{"formula": "L11 NiCu", "case": "uniaxial [1-100] strain of -0.8%", "xc": "WC", "mean Fermi velocity [10⁵ m/s]": 3.652}
{"formula": "CdCu2", "sg": "I4/mmm", "xc": "PW91", "remark": "doubtful", "mean Fermi velocity [10⁵ m/s]": 11.20}
{"formula": "CuAuO2", "sg": "R-3m", "xc": "GGA-PBE", "mean Fermi velocity [10⁵ m/s]": 2.770, "spin polarisation near the Fermi level [%]": 11.15, "largest spin moment on one atom [μB]": 0.530}
{"formula": "full-Heusler Co2FeSi", "experimental value": "ordered moment 2.6 μB (L2_1 full Heusler, for Fe, 300 K, XMCD at L2)", "xc": "GGA-PBE", "mean Fermi velocity [10⁵ m/s]": 2.855, "largest spin moment on one atom [μB]": 2.774, "Drude plasma energy (mean over directions) [eV]": 6.135, "resistivity times mean free path, ρλ (mean over directions) [10⁻¹⁶ Ω m²]": 8.489}